* NiSi$_2$Zr$_2$ in C2/m: DFT (r2SCAN) average volume per atom 16 Å³/atom
* NiTiO3 in P1: r2SCAN+U average volume per atom 10 Å³/atom; vs expt.: NiTiO3 (R-3): volume = 10.11 Å³/atom (diffraction)
* SrScAu2Ga2 in P-3m1: DFT (r2SCAN) average volume per atom 22 Å³/atom
* Ge$_2$IrPd in Pmc2$_1$: DFT (r2SCAN) average volume per atom 16 Å³/atom
* Nb6NiPd in I4/mmm: DFT (r2SCAN) average volume per atom 17 Å³/atom
* CsCm2Ti2NbO10 in Cm: DFT (r2SCAN) average volume per atom 14 Å³/atom
* As$_3$La$_8$Se$_4$Te in R$\bar{3}$m: r2SCAN+rVV10 average volume per atom 29 Å³/atom
* RhSi$_2$Sr in Cmcm: DFT (r2SCAN) average volume per atom 20 Å³/atom
* Co$_3$LaSi$_7$ in R$\bar{3}$c: DFT (r2SCAN) average volume per atom 14 Å³/atom
* AgCa$_2$Te$_4$Y in P2/m: r2SCAN+rVV10 average volume per atom 30 Å³/atom
* Bi$_3$Sc$_4$Te in Cmmm: r2SCAN+rVV10 average volume per atom 26 Å³/atom
* HfNiSi2 in Immm: DFT (r2SCAN) average volume per atom 14 Å³/atom
* N$_4$NpY$_2$ in Pbam: DFT (r2SCAN) average volume per atom 14 Å³/atom
* FLi$_2$O$_2$Sc in Pmmn: DFT (r2SCAN) average volume per atom 10 Å³/atom
* Ni$_4$P$_3$S$_5$ in R3: DFT (r2SCAN) average volume per atom 14 Å³/atom
* In$_3$Pd in Cmcm: DFT (r2SCAN) average volume per atom 22 Å³/atom
* Mo$_8$Ta$_3$ in C2/m: DFT (r2SCAN) average volume per atom 16 Å³/atom
* Nb6PtSb in Pm-3: DFT (r2SCAN) average volume per atom 18 Å³/atom
* IrNi$_4$Ti$_5$ in P4/mmm: DFT (r2SCAN) average volume per atom 14 Å³/atom
* CaNp$_3$O$_{12}$Rb$_2$ in C2/m: r2SCAN+U average volume per atom 19 Å³/atom
* Ca$_2$Cu$_3$Ge$_4$Ru in P$\bar{4}$m2: DFT (r2SCAN) average volume per atom 17 Å³/atom
* CaPt4Bi12 in Im-3: r2SCAN+rVV10 average volume per atom 29 Å³/atom
* BaKNpS$_4$ in I4mm: r2SCAN+rVV10 average volume per atom 30 Å³/atom
* InPd$_2$Pt$_8$ in C2/m: DFT (r2SCAN) average volume per atom 16 Å³/atom
* ZrPtCu in I4mm: DFT (r2SCAN) average volume per atom 16 Å³/atom
* CoSc$_3$Sn$_2$ in Pnma: DFT (r2SCAN) average volume per atom 21 Å³/atom
* RhRu$_2$Zr$_4$ in R$\bar{3}$m: DFT (r2SCAN) average volume per atom 19 Å³/atom
* Co$_2$Hf$_2$In in Immm: DFT (r2SCAN) average volume per atom 17 Å³/atom
* spinel CaS$_4$Y$_2$: r2SCAN+rVV10 average volume per atom 27 Å³/atom
* AuSbSe in Pca2$_1$: r2SCAN+rVV10 average volume per atom 26 Å³/atom
* Fe$_3$IrRh$_{12}$ in P4/mmm: DFT (r2SCAN) average volume per atom 14 Å³/atom
* CaCuSe$_3$Sr in Cmcm: r2SCAN+rVV10 average volume per atom 24 Å³/atom